DFT results

Within r2SCAN, Y<sub>2</sub>Ti<sub>2</sub>O<sub>7</sub> [C2/m, #12] is found to have a computed dE_g^dir/d ln V of -3.26 eV and a bulk modulus of 125 GPa. When Y2Ti2O7 (Fd-3m) is measured, the bulk modulus is 170.7 GPa (single crystal, resonant ultrasound spectroscopy).

Within r2SCAN+rVV10, Zr<sub>3</sub>Sn<sub>2</sub>Se<sub>8</sub> [C2/m, #12] is found to have a computed dE_g^dir/d ln V of 5.30 eV and a bulk modulus of 39.6 GPa.

Within r2SCAN+U, La<sub>2</sub>CoCrO<sub>6</sub> [P2<sub>1</sub>/c, #14] is found to have a computed dE_g^dir/d ln V of 0.49 eV, a normalized volume derivative of the magnetic moment, (V/M)(dM/dV) of 1.03 and a bulk modulus of 179 GPa.

Pb<sub>3</sub>SnTe<sub>4</sub> [Pmn2<sub>1</sub>, #31] was studied in r2SCAN+rVV10, where its computed dE_g^dir/d ln V equals 1.06 eV and its bulk modulus equals 19.1 GPa.

Within r2SCAN, La<sub>3</sub>BiO<sub>3</sub> [C2/m, #12] is found to have a computed dE_g^dir/d ln V of -1.20 eV and a bulk modulus of 81.4 GPa.

Within r2SCAN+rVV10, BaSrMgSbAs [Cmc2<sub>1</sub>, #36] is found to have a computed dE_g^dir/d ln V of -2.44 eV and a bulk modulus of 36.9 GPa.

Within r2SCAN+U, NiTi<sub>2</sub>O<sub>5</sub> [C2/c, #15] is found to have a computed dE_g^dir/d ln V of 1.28 eV, a normalized volume derivative of the magnetic moment, (V/M)(dM/dV) of 0.05 and a bulk modulus of 192 GPa.

Er<sub>2</sub>Zn(SO<sub>4</sub>)<sub>2</sub>(TeO<sub>3</sub>)<sub>2</sub> [P-1, #2] was studied in r2SCAN (remark: 4f levels left out), where its computed dE_g^dir/d ln V equals -0.54 eV and its bulk modulus equals 51.0 GPa.

MgGeP<sub>2</sub> [P-4m2, #115] was studied in r2SCAN, where its computed dE_g^dir/d ln V equals -3.96 eV and its bulk modulus equals 71.2 GPa.

Within r2SCAN+rVV10, C<sub>6</sub>H<sub>8</sub>Cl<sub>2</sub>O<sub>4</sub>Pb<sub>2</sub> [P2<sub>1</sub>/c, #14] is found to have a computed dE_g^dir/d ln V of 3.15 eV and a bulk modulus of 31.4 GPa.

Hf(SO<sub>4</sub>)<sub>2</sub> [Pnma, #62] was studied in r2SCAN, where its computed dE_g^dir/d ln V equals -1.71 eV and its bulk modulus equals 87.8 GPa.

Within r2SCAN, yavapaiite-type BaZr(PO<sub>4</sub>)<sub>2</sub> is found to have a computed dE_g^dir/d ln V of -1.24 eV and a bulk modulus of 52.6 GPa.

Within r2SCAN, ScVO4 [Cmcm] is found to have a computed dE_g^dir/d ln V of -1.36 eV and a bulk modulus of 85.7 GPa. In experiments on ScVO4 (zircon, I41/amd), the bulk modulus is 178 GPa (300 K, high-pressure powder XRD).

Within r2SCAN+U, Fe<sub>5</sub>Ti<sub>3</sub>O<sub>12</sub> [P1, #1] is found to have a computed dE_g^dir/d ln V of 1.40 eV, a normalized volume derivative of the magnetic moment, (V/M)(dM/dV) of 0.09 and a bulk modulus of 187 GPa.

CaCu<sub>3</sub>Sn<sub>4</sub>O<sub>12</sub> [Im-3, #204] was studied in r2SCAN, where its computed dE_g^dir/d ln V equals -6.81 eV, its normalized volume derivative of the magnetic moment, (V/M)(dM/dV) equals 0.04 and its bulk modulus equals 201 GPa.

C<sub>18</sub>H<sub>20</sub>Cd<sub>2</sub>N<sub>10</sub>O<sub>12</sub> [P-1, #2] was studied in r2SCAN+rVV10, where its computed dE_g^dir/d ln V equals 0.64 eV and its bulk modulus equals 23.5 GPa.